Simulation summary

1. CaNiPd in Imma: AM05 electronic DOS in a window of about ±0.2 eV centered on the Fermi energy 0.750 states/eV per atom
2. WTaSi$_2$ in Amm2: HSE06 K$_0$ 225 GPa
3. ScSeO$_3$Cl in P2$_1$/m: SevenNet-l3i5 (machine-learned potential) isotropic shear modulus μ (Hill approximation) 20.66 GPa, Young's modulus (Voigt–Reuss–Hill average) 54.48 GPa, frequency of the highest optical mode at Γ in the computed cell 836.4 cm-1, ν (Hill average) 0.319, polycrystalline longitudinal sound velocity 4.937 km/s, polycrystalline transverse sound velocity 2.548 km/s
4. ordered Ge$_{0.25}$Sn$_{0.75}$O in Amm2: LDA V/N 15.9 A^3/atom
5. C11b AlCr$_2$ in I4/mmm: optB88-vdW electronic DOS in a window of about ±0.2 eV centered on the Fermi energy 0.865 states/eV per atom, avg. Fermi velocity v$_F$ 2.709 10⁵ m/s
6. InAgIrZr in F-43m: HSE06 V/N 18.1 A^3/atom
7. CdHg3Bi4As4 in P3m1: PBEsol V/N 26.1 A^3/atom
8. ordered W$_{0.25}$Mo$_{0.75}$Se$_2$ in P-6m2, +0.75% uniaxial strain along [11-20]: HSE06+D3(BJ) calculated lowest direct band-gap energy E$_{dir}$ 1.860 eV, strain energy per atom 0.698 meV/atom, longitudinal stress in uniaxial tension (+) or compression (−) 1.556 GPa
9. InSc$_2$Mg in P4/mmm: r2SCAN lowest Γ-point phonon frequency excluding acoustic modes (imaginary reported as negative) 136.6 cm-1, ρ$_{ph}$(300 K) in the ab plane 22.26 uOhm cm, phonon-limited resistivity along the c axis at 300 K 29.28 uOhm cm, dimensionless electron–phonon coupling λ$_{el}$-ph 0.176, mean free path l$_e$ of conduction electrons at 300 K 8.588 nm
10. CsNaIn2Br4 in P2/m: HSE06 lowest Γ-point phonon frequency excluding acoustic modes (imaginary reported as negative) -43.25 cm-1
11. GaNa$_4$I$_5$ in C2/m: PBEsol one-third of the trace of the high-frequency dielectric tensor 4.184, direction-averaged n(0) 2.046
12. lead difluoride in P4$_2$/mnm: r2SCAN V/N 20.4 A^3/atom; vs measured: PbF2 (Fm-3m): volume = 18.02 Å³/atom (diffraction)